Calculated properties

According to HSE06, ordered Cd0.4Zn0.6Se [I-4m2] has a lattice parameter along the a axis of 4.139 Å, a unit-cell edge length c of 29.63 Å, a ρ_calc of 5.339 g/cc, a mean nearest-neighbour (NN) spacing of 2.530 Å, a shortest Zn–X distance (X in the first shell) of 2.484 Å and a maximum first-shell Zn–neighbour separation r_max of 2.488 Å.

In the lab, unstrained InSe (phase not stated) shows a density of 5.55 g/cm³. At the HSE06+D3 level, indium monoselenide [C2/m] (-0.5% (100) biaxial strain) shows a lattice parameter along the a axis of 11.55 Å, a unit-cell edge length b of 4.053 Å, a unit-cell edge length c of 5.083 Å, a ρ_calc of 5.750 g/cc, a mean nearest-neighbour (NN) spacing of 2.661 Å and a shortest Se–X distance (X in the first shell) of 2.661 Å.

According to HSE06, Sr2TaNbN2O4 [P4cc] (at 5 GPa) has a lattice parameter along the a axis of 5.530 Å, a unit-cell edge length c of 8.375 Å, a ρ_calc of 7.018 g/cc, a mean nearest-neighbour (NN) spacing of 2.044 Å, a shortest N–X distance (X in the first shell) of 1.815 Å and a maximum first-shell N–neighbour separation r_max of 1.872 Å.

According to r2SCAN+D3(BJ), C18H10O4 [P-1] has a lattice parameter along the a axis of 6.861 Å, a unit-cell edge length b of 7.007 Å, a unit-cell edge length c of 7.606 Å, a ρ_calc of 1.544 g/cc and a mean nearest-neighbour (NN) spacing of 1.172 Å.

Experiment gives C10H4F3NO2S (P21/c) a = 6.012 Å (single crystal, 120 K, single-crystal X-ray diffraction, on the paper's own axes). At the r2SCAN+D3(BJ) level, C10H4F3NO2S [P21/c] (at 8 GPa) shows a lattice parameter along the a axis of 5.556 Å, a unit-cell edge length b of 20.50 Å, a unit-cell edge length c of 7.867 Å, a ρ_calc of 2.410 g/cc, a mean nearest-neighbour (NN) spacing of 1.259 Å and a shortest F–X distance (X in the first shell) of 1.341 Å.

When Bi2O3 (monoclinic alpha, P21/c) is measured, a = 5.849, b = 8.166, c = 7.51 Å (P21/c setting, on the paper's own axes). When unstrained Bi2O3 (monoclinic, P21/c) is measured, the density is 9.04 g/cm³. According to r²SCAN, monoclinic bismuth oxide (+1.5% (001) biaxial strain) has a lattice parameter along the a axis of 5.969 Å, a unit-cell edge length b of 8.303 Å, a unit-cell edge length c of 7.477 Å, a ρ_calc of 9.099 g/cc, a mean nearest-neighbour (NN) spacing of 2.158 Å and a shortest Bi–X distance (X in the first shell) of 2.129 Å.

At the PBEsol level, Na1 Nd1 O2 [R-3m] (P = 9 GPa) shows a lattice parameter along the a axis of 3.427 Å, a unit-cell edge length c of 15.64 Å, a ρ_calc of 6.239 g/cc, a mean nearest-neighbour (NN) spacing of 2.342 Å, a shortest O–X distance (X in the first shell) of 2.312 Å and a maximum first-shell O–neighbour separation r_max of 2.430 Å.

According to r²SCAN, Cd2 Pb5 Se2 Te5 [R3m] has a lattice parameter along the a axis of 4.458 Å, a unit-cell edge length c of 76.30 Å, a ρ_calc of 7.803 g/cc and a mean nearest-neighbour (NN) spacing of 3.108 Å.

According to PBEsol, Al1 Fe1 Sn1 [I4mm] has a lattice parameter along the a axis of 3.277 Å, a unit-cell edge length c of 8.511 Å, a ρ_calc of 7.324 g/cc and a mean nearest-neighbour (NN) spacing of 2.604 Å.

At the r²SCAN level, Bi2 Ge1 Se2 Te2 [R-3m] shows a lattice parameter along the a axis of 4.192 Å, a unit-cell edge length c of 39.67 Å, a ρ_calc of 7.457 g/cc, a mean nearest-neighbour (NN) spacing of 2.905 Å, a shortest Bi–X distance (X in the first shell) of 2.900 Å and a maximum first-shell Bi–neighbour separation r_max of 2.900 Å.

At the r²SCAN level, Cu1 Fe1 Ir6 [P4/mmm] (ε_[110] = -3.6%, uniaxial) shows a lattice parameter along the a axis of 3.744 Å, a unit-cell edge length c of 7.752 Å, a ρ_calc of 19.47 g/cc, a mean nearest-neighbour (NN) spacing of 2.598 Å, a shortest Ir–X distance (X in the first shell) of 2.598 Å and a maximum first-shell Ir–neighbour separation r_max of 2.706 Å.

At the HSE06 level, potassium tetrachloroplumbate(II) [C2/m] shows a lattice parameter along the a axis of 14.51 Å, a unit-cell edge length b of 4.186 Å, a unit-cell edge length c of 8.812 Å, a ρ_calc of 3.130 g/cc, a mean nearest-neighbour (NN) spacing of 2.980 Å and a cell angle beta (conventional cell) of 122.1 °.

According to r²SCAN, C1 N4 Nb5 [R-3m] (P = 6 GPa) has a lattice parameter along the a axis of 3.114 Å, a unit-cell edge length c of 38.13 Å, a ρ_calc of 8.288 g/cc, a mean nearest-neighbour (NN) spacing of 2.183 Å, a shortest N–X distance (X in the first shell) of 2.179 Å and a maximum first-shell N–neighbour separation r_max of 2.267 Å.

At the r2SCAN+rVV10 level, C6H8Cl2N2Ni [P2/c] shows a lattice parameter along the a axis of 6.787 Å, a unit-cell edge length b of 10.19 Å, a unit-cell edge length c of 6.635 Å, a ρ_calc of 1.941 g/cc, a mean nearest-neighbour (NN) spacing of 1.256 Å and a cell angle beta (conventional cell) of 117.5 °.

According to r²SCAN, ZrNb2CrC4 [R3m] has a lattice parameter along the a axis of 3.188 Å, a unit-cell edge length c of 30.39 Å, a ρ_calc of 7.023 g/cc and a mean nearest-neighbour (NN) spacing of 2.208 Å.

At the HSE06+D3 level, C2H4S2 [Pna21] (remark: doubtful: two programs disagree under rVV10) shows a lattice parameter along the a axis of 12.65 Å and a unit-cell edge length b of 4.155 Å.

At the r²SCAN level, Ag1 Pt2 Ru3 [Cm] (+1% (001) biaxial strain) shows a lattice parameter along the a axis of 14.50 Å, a unit-cell edge length b of 2.752 Å, a unit-cell edge length c of 4.765 Å, a ρ_calc of 14.87 g/cc, a mean nearest-neighbour (NN) spacing of 2.648 Å and a shortest Pt–X distance (X in the first shell) of 2.618 Å.

In experiments on SeS (phase not stated), the density is 3.056 g/cm³ (273 K). At the r2SCAN+D3(BJ) level, selenium monosulfide [C2] shows a lattice parameter along the a axis of 5.411 Å, a unit-cell edge length b of 8.318 Å, a unit-cell edge length c of 4.861 Å, a ρ_calc of 3.382 g/cc, a mean nearest-neighbour (NN) spacing of 2.111 Å and a cell angle beta (conventional cell) of 94.80 °.

As measured, unstrained ZrSe2O6 (phase not stated) has a density of 4.3 g/cm³. According to r2SCAN+D3(BJ), ZrSe2O6 [P-3m1] (+3% biaxial strain in the (0001) plane) has a lattice parameter along the a axis of 5.727 Å, a unit-cell edge length c of 5.050 Å, a ρ_calc of 3.996 g/cc, a mean nearest-neighbour (NN) spacing of 1.746 Å, a shortest O–X distance (X in the first shell) of 1.703 Å and a maximum first-shell O–neighbour separation r_max of 1.703 Å.

At the r²SCAN level, PdCu8 [I4/mmm] (-1.2% uniaxial strain along [001]) shows a lattice parameter along the a axis of 7.721 Å, a unit-cell edge length c of 3.589 Å, a ρ_calc of 9.543 g/cc, a mean nearest-neighbour (NN) spacing of 2.515 Å, a shortest Pd–X distance (X in the first shell) of 2.588 Å and a maximum first-shell Pd–neighbour separation r_max of 2.600 Å.

At the HSE06 level, Al2 Ga5 Sb7 [I-4m2] (ε_[001] = +1.2%, uniaxial) shows a lattice parameter along the a axis of 4.333 Å, a unit-cell edge length c of 43.46 Å, a ρ_calc of 5.106 g/cc, a mean nearest-neighbour (NN) spacing of 2.665 Å, a shortest Sb–X distance (X in the first shell) of 2.662 Å and a maximum first-shell Sb–neighbour separation r_max of 2.673 Å.

According to PBEsol, B3 C1 Fe1 Mn3 [Pm] (+1.6% (001) biaxial strain) has a lattice parameter along the a axis of 4.059 Å, a unit-cell edge length b of 2.932 Å, a unit-cell edge length c of 5.345 Å, a ρ_calc of 6.921 g/cc, a mean nearest-neighbour (NN) spacing of 1.936 Å and a shortest B–X distance (X in the first shell) of 1.743 Å.

At the r²SCAN level, Sr2GeO2S2 [C2/m] shows a lattice parameter along the a axis of 11.52 Å, a unit-cell edge length b of 3.757 Å, a unit-cell edge length c of 6.926 Å, a ρ_calc of 4.412 g/cc, a mean nearest-neighbour (NN) spacing of 2.197 Å and a cell angle beta (conventional cell) of 120.2 °.

At the r2SCAN+D3(BJ) level, C2 F3 N1 [P21/c] (P = 1.5 GPa) shows a lattice parameter along the a axis of 4.241 Å, a unit-cell edge length b of 9.051 Å, a unit-cell edge length c of 7.917 Å, a ρ_calc of 2.079 g/cc, a mean nearest-neighbour (NN) spacing of 1.269 Å and a mean first-shell distance at the F site of 1.330 Å.